PbCd2SeTe2 (Cm) by r²SCANh => calculated lowest direct band-gap energy E_dir 2.286 eV
Nb2RuIrO8 (Imm2) by r2SCAN meta-GGA => maximum distance from Nb to its first-shell neighbors 2.061 Å
CCl3F3Ge (C2/m), +3% [100] uniaxial strain by G0W0+BSE => binding energy E_bind of the lowest momentum-direct exciton 2.936 eV, energy of the first bright exciton 6.222 eV, index of refraction at 589 nm (excitons included) 1.529
Ta2WNbSe8 (P-6m2) by HSE06+D3(BJ) => electronic density of states near the Fermi level (within about 0.4 eV) 0.406 states/eV per atom
SnS2 (R-3m), +2.4% uniaxial strain along [1-100], other dimensions held by HSE06+D3 => calculated lowest direct band-gap energy E_dir 2.351 eV, strain energy per atom 5.210 meV atom⁻¹, σ (uniaxial, tension positive) 2.916 GPa [lab value: unstrained SnS2 (P-3m1): smallest direct gap = 2.88 eV (optical measurement)]
Ca3Ag2Sn (P4/mmm) by HISS => calculated bandgap 0.00 eV
CaAuZn3 (I4mm) by DFT-LDA (remark: doubtful: it includes the strain energy of another functional's geometry) => E_f -0.38 eV atom⁻¹
LuAuP2 (P4/nmm) by r2SCAN meta-GGA => E_f -0.70 eV atom⁻¹
PuCo2Si2 (Fmmm) by PBEsol+SOC => electronic density of states near the Fermi level (within about 0.4 eV) 1.476 states/eV per atom, maximum spin magnetic moment on a single atom 4.389 μ_B, magnitude of the largest atomic orbital magnetic moment 2.384 μ_B
Cu2InGaS4 (I-42m), at 4.5 GPa by HSE06 hybrid DFT => calculated bandgap 1.70 eV
AgCu2 (Cmcm) by DFT (PBEsol) => average volume per atom 13.2 Å^3/atom
calcium dicarbide (P42/mnm) by HSE06 hybrid DFT (remark: doubtful: it includes the strain energy of another functional's geometry) => E_f -0.01 eV atom⁻¹ [lab value: CaC2 (C11, I4/mmm): formation enthalpy = -59.8 kJ/mol, or -0.207 eV/atom (298 K)]
ordered SnS1.5Se0.5 (P1) by DD-RSH-CAM => calculated bandgap 1.92 eV
Mg4VO5 (I4/m), spins parallel by DFT (PBEsol) => average volume per atom 9.4 Å^3/atom
ScB3N4 (P-43m), P-43m site ordering by SCAN => 50th-percentile optical transition energy 8.880 eV
Rb2InH5 (P4/mmm) by DFT (PBEsol) => average volume per atom 18.9 Å^3/atom